DFT results

Cd4Zn2S5Se in P3m1, #156, neutral missing Cd atom (site 4 of 4), 36-site supercell, all Δμ = 0 relative to the elemental phases by SevenNet-l3i5 (machine-learned potential) → defect formation enthalpy ΔHf 3.27 eV
(11-20)-oriented tungsten diboride surface in R-3m, #166, 7.5 Å slab by GGA-PBEsol → calculated Eg 0.00 eV; vs experiment: bulk WB2 (P63/mmc): band gap 0 eV (metallic, no gap)
Ag2NiCr2Se6 in C2/m by r2SCAN meta-GGA → lattice constant a 6.271 angstrom, b 10.82 angstrom, length of lattice vector c 6.913 angstrom
(11-20)-oriented NiAgF2 surface in R-3m, #166, 7.3 Å slab by GGA-PBEsol → calculated Eg 0.00 eV
(100)-oriented HfPtPdCu surface in I-4m2, #119, 5.9 Å slab by r2SCAN+SOC → density of states within about 0.2 eV of the Fermi energy 0.782 states/eV per atom
ordered Zr0.5Ti1.5WSi2 in Amm2, #38 by r2SCAN meta-GGA → formation energy per atom -0.70 eV per atom
TiAuZn2, (110) film, roughly 9 Å in thickness, outermost Zn sites occupied by Ag by HSE06 hybrid DFT → work function 4.48 eV
(100)-oriented MoSn5 surface in I4/mcm, #140, 7.1 Å slab by r2SCAN meta-GGA → mean nearest-neighbour distance 2.825 angstrom, extent of the slab's atomic coordinates along the surface normal 6.018 angstrom, shortest interatomic contact 2.803 angstrom
(100)-oriented Li2AgAsS4 surface in I-42m, #121, 13.9 Å slab by HSE06 hybrid DFT → surface energy per unit area 0.45 J/m²
FeCo2Ni in P3m1, #156, Zn dopant on a Co site (site 2 of 6), 16.7% Zn substitution by GGA-PBEsol (remark: doubtful) → lattice constant a 2.466 angstrom, length of lattice vector c 23.98 angstrom, average distance from the dopant site to its 12 nearest neighbors 2.506 angstrom, lattice volume change on a per-atom basis 1.690 %
FePdNi4 in C2/m, (100) surface, 11.3 Å film by r2SCAN meta-GGA → mean nearest-neighbour distance 2.449 angstrom, extent of the slab's atomic coordinates along the surface normal 9.977 angstrom, shortest interatomic contact 2.379 angstrom
TaWSi4 in C2/m, #12, Sb dopant on a Si site (next to 5 Si, 4 Ta and 1 W), 1-in-24 replacement by r2SCAN+SOC → substitution energy 1.77 eV
TaWNb2Si4P4 in I4mm by PET-MAD-S 1.6 (machine-learned potential) → formation energy per atom -0.59 eV per atom
Ti6PdAu in Pm-3, #200, Zn dopant on a Pd site, 1-in-4 replacement by HSE06 hybrid DFT → substitution energy 0.94 eV
(010)-oriented strontium orthosilicate surface in Fddd, #70, 12.7 Å slab by r2SCAN+D3(BJ)-ATM → EA 2.04 eV
(100)-oriented NpPd2Ge2 surface in I4/mmm, #139, 4.1 Å slab by DFT-LDA (remark: doubtful: the result may have an error that comes from the set-up or the analysis) → maximum site-projected spin moment 3.669 μ_B